First-principles data

YCI in C2/m | PBE+D3(BJ) | lattice parameter along the a axis 7.189 Å | b-axis lattice constant 3.850 Å | c lattice constant 10.36 Å | mass density 5.292 g/cc | average nearest-neighbor distance ⟨dNN⟩ 2.244 Å | lattice angle β of the conventional cell 93.85 ° [expt.: a = 7.217, b = 3.881, c = 10.435 Å (layered monoclinic C2/m, 300 K, x-ray powder diffraction, on the paper's own axes)]
CdSb2(100) surface in Pna2_1, t_film = 11.3 Å | DFT-PBE | surface energy γ 0.19 J/m2
Sb4Te5Se in P1, Cl substituting for Te (site 2 of 5), 1 in 20 | DFT-PBEsol | lattice parameter along the a axis 4.252 Å | b-axis lattice constant 7.337 Å | c lattice constant 10.17 Å | average distance from the dopant site to its 3 nearest neighbors 2.936 Å | ΔV/V (per-atom volumes) 0.510 %
LiZnSb in F-43m | DFT-PBEsol | lattice parameter along the a axis 6.304 Å | mass density 5.146 g/cc | average nearest-neighbor distance ⟨dNN⟩ 2.730 Å | avg. distance from Sb to its 8 NNs 2.730 Å [expt.: a = 6.23 Å (powder); LiZnSb (GaGeLi type, P63mc): density = 5.222 g/cm³]
TiNiSi4 in R-3m, neutral Ti vacancy, 24-atom cell | DFT-PBEsol | average displacement of first-nearest-neighbor atoms away from the defect site -0.075 Å | maximum host-atom displacement Δr_max 0.091 Å
double perovskite Ba2MnMoO6, Ba-site Rb, dopant: Rb, 25% | DFT-HSE06 | net spin magnetic moment per cell 8.999 Bohr magnetons | highest spin moment of any atom 4.218 Bohr magnetons
SnGeS4 in P2/m, sheet, 1 layer | PBE+D3(BJ) | average nearest-neighbor distance ⟨dNN⟩ 2.461 Å | vertical distance between the top and bottom atoms 2.919 Å | lattice parameter along the a axis 3.538 Å | b-axis lattice constant 6.144 Å
GeO8Si3 in Cmmm, Si-site B (site 2 of 2), 1/6 substitution | DFT-r2SCAN | lattice parameter along the a axis 6.029 Å | b-axis lattice constant 6.004 Å | c lattice constant 5.468 Å | average distance from the dopant site to its 6 nearest neighbors 1.892 Å | ΔV/V (per-atom volumes) 0.978 %
AlIn2O6Sc in R3 | DFT-PBE | conduction-band effective mass 0.33 mₑ
SrMgSe2 in P4/mmm | r2SCAN+D3(BJ) | calculated bandgap energy 1.60 eV
rock-salt BrRb(110) surface in Fm-3m, t_film = 9.7 Å | PBE+D3 | E_vac − E_VBM 5.49 eV
CdZnSe2 in P3m1 | revPBE+D3(BJ) | harmonic mean of the directional hole effective masses 0.219 mₑ